DFT results

NaCl-type SrS was studied in r²SCAN-L, where its lattice constant a equals 6.018 Å. Experimentally, it has a = 6.01 Å (rock salt).

langbeinite Tl$_{2}$Cd$_{2}$(SO$_{4}$)$_{3}$ was studied in optB88-vdW, where its bulk modulus equals 33 GPa.

L12 ErPt$_{3}$ (geometry optimized with r2SCAN) was studied in RPA, where its formation energy equals -1.10 eV per atom. When ErPt3 (Pm-3m) is measured, the formation enthalpy is -370 kJ/mol, or -0.97 eV per atom (give or take 0.019, by direct synthesis calorimetry).

Within B3LYP, rock-salt LiBr is found to have a computed band gap of 6.43 eV. Measurements on it find a band gap of 7.9 eV.